First-principles data

| formula | space group | case | experiment | theory | remark | calculated band gap [eV] |
|---|---|---|---|---|---|---|
| BaGaN | P4/nmm | - | - | HISS | - | 0.0 |
| Ca<sub>2</sub>Al<sub>4</sub>Se<sub>3</sub>S<sub>5</sub> | P1 | - | - | HSE06 | - | 4.5 |
| AgTlSe | Pnma | -2.4% equibiaxial strain in (010), other strain components zero | - | HSE06 | - | 1.0 |
| Ti<sub>4</sub>Al | I4/m | fixed Zr<sub>4</sub>Al cell | - | WC | - | 0.0 |
| ordered MgS<sub>0.5</sub>Se<sub>0.5</sub> | I-42d | - | - | HSE06 | - | 4.0 |
| LaCuSb | P-6m2 | fixed LaPtSb cell | - | HSE06 | - | 0.0 |
| In<sub>2</sub>Ga<sub>2</sub>PAs<sub>3</sub> | P3m1 | +3.6% uniaxial deformation along [0001] | - | CAM-B3LYP | - | 2.4 |
| BaSeBr | Immm | -1.5% uniaxial deformation along [010] | - | B3PW91 | - | 3.0 |
| MgHgZnCdTe<sub>4</sub> | Cm | (010) biaxial strain, ε = -2% | - | r²SCAN+D4+SOC | - | 0.8 |
| HfTaZnGa | I-4m2 | - | - | GGA-PBEsol | - | 0.0 |
| BaSrPd4Sn4 | P-1 | - | - | HSE06 | - | 0.0 |
| Ga<sub>6</sub>NP<sub>2</sub>As<sub>3</sub> | P3m1 | - | - | HSE06 | - | 0.0 |
| wolframite-type ScNbO<sub>4</sub> | - | - | band gap = 4.8 eV (monoclinic wolframite-type, powder, UV-vis diffuse reflectance) | GGA-PBEsol | - | 3.5 |
| TaInS<sub>2</sub> | P-6m2 | +2.4% uniaxial deformation along [0001], cell otherwise fixed | - | HSE06 | - | 0.0 |
| Re | Pm-3n | - | Re (P63/mmc): band gap = 0 eV (a metal, no gap) | HSE06 | - | 0.0 |
| In3AlAs3Sb | Pm | - | - | r²SCAN | doubtful: the gap is so narrow that the bands may be crossed or inverted | 0.0 |
| NiCuS<sub>2</sub> | P-4m2 | - | - | HISS | - | 0.0 |
| Mn2CoSn3 | Cmmm | - | - | LDA (VWN) | - | 0.0 |
| TiGeTe | P4/nmm | - | - | HISS | - | 0.0 |
| Cs<sub>2</sub>SnHgBr<sub>6</sub> | R-3 | (0001) biaxial strain, ε = +2.4% | - | HSE06 | - | 0.9 |
| KBrCl<sub>2</sub> | R-3m | - | - | HSE06 | - | 3.6 |
| Mg<sub>3</sub>SSe<sub>2</sub> | P3m1 | - | - | revM11 | - | 8.3 |
| Tl<sub>2</sub>FBr | R-3m | - | - | MS2 | - | 1.8 |
| Rh2ZnIn | P4/mmm | on the lattice of Rh2ZnAl | - | HSE12s | - | 0.0 |